crystal	symmetry	method	remark	result	experiment
Th3AlSi3H2	#189	r²SCAN	-	phonon-limited resistivity at 300 K 111 μΩ cm	-
AgNO3	Pbca	r²SCAN+rVV10	-	net moment 0.0 μB/atom	-
Mg-Ir compound MgIr6	#148	r²SCAN	-	density 19.39 g/cm³; energy above competing phases 74 meV/atom; cohesive energy 6.45 eV/atom; states at Fermi level 0.80 per eV per atom	-
Mg3Pt3Ge2Sb	#119	r²SCAN	-	volume 19 Å³/atom	-
Cs2AgBiCl6 double perovskite	#225	r²SCAN+rVV10	without LO-TO splitting	top optical phonon 286 cm-1	highest zone-centre phonon 280 cm⁻¹ (single crystal, Raman spectroscopy at 532 nm)
silver tantalum sulfide AgTaS3	#63	r²SCAN	-	volume 19 Å³/atom	volume 18.39 Å³/atom (diffraction)
α-TiNBr	Pmmn	rev-vdW-DF2	-	density 4.28 g/cm³; energy above competing phases -28 meV/atom	-
ReO2F	Cmmm	r²SCAN+rVV10	-	volume 14 Å³/atom	-
Te2SeO7	#31	r²SCAN+D4	-	static permittivity 14	-
scandium uranium oxide Sc2UO6	#162	r²SCAN	without LO-TO splitting	top optical phonon 745 cm-1	-
KNaH2	R-3m	r²SCAN+rVV10	-	energy of formation -0.3 eV/atom	-
PbBr2O4	#70	r²SCAN	-	electronic permittivity 4.79; lowest optical vibration at Γ -43 cm⁻¹; highest vibration at Γ, with the longitudinal shift 713 cm⁻¹	-
Rb2AgAuH6	I4/mmm	r²SCAN with independent particles and HSE06's gap	-	limiting solar efficiency of a film 50 nm thick 4.2 %	-
C15 Laves phase BaPt2	-	phonons alone in PBEsol, at 300 K	-	mean free path of electrons at 300 K 8.2 nm	-
Li-Y-Bi compound Li2YBi2	#164	r²SCAN+rVV10, for the best-conducting or the mean polarisation	-	energy of the lowest plasmon for the best-conducting or the mean polarisation 1.44 eV	-
AgTiOF3	#7	optB86b-vdW	-	energy of formation -2.6 eV/atom	-
digenite (Cu9S5)	-	r²SCAN+rVV10	-	spin polarisation of the current, negative for the minority spin 0.0 %; root-mean-square Fermi velocity 2.90 10⁵ m/s; lowest plasma frequency of any direction 1.44 eV; resistivity times mean free path 30.1 10⁻¹⁶ Ω m²; resistivity times mean free path, along the best axis 23.8 10⁻¹⁶ Ω m²; resistivity times mean free path, along the worst axis 64.2 10⁻¹⁶ Ω m²	-
rubidium strontium bismuth oxide RbSrBiO3	#164	r²SCAN	-	volume 20 Å³/atom	-
Sc-Nb-Tc compound ScNbTc4	#216	r²SCAN	-	density 8.99 g/cm³; energy above competing phases 124 meV/atom; cohesive energy 6.11 eV/atom; states at Fermi level 1.14 per eV per atom	-
La2C2I	#62	r²SCAN, from the Fermi surface	-	mean plasma frequency 2.65 eV	-
lithium cadmium boride Li4CdB4	#164	anisotropic Eliashberg theory in r²SCAN	-	superconducting temperature by anisotropic Eliashberg theory in r2SCAN 22.1 K	-
Na-Li-Au compound NaLiAu	#62	PBE	-	net moment 0.0 μB/atom	-
ThNCl	#129	r²SCAN	-	volume 20 Å³/atom	-
Ga3IrSeS2	Cm	r²SCAN+rVV10	-	density 6.90 g/cm³; energy above competing phases -1 meV/atom; cohesive energy 4.35 eV/atom	-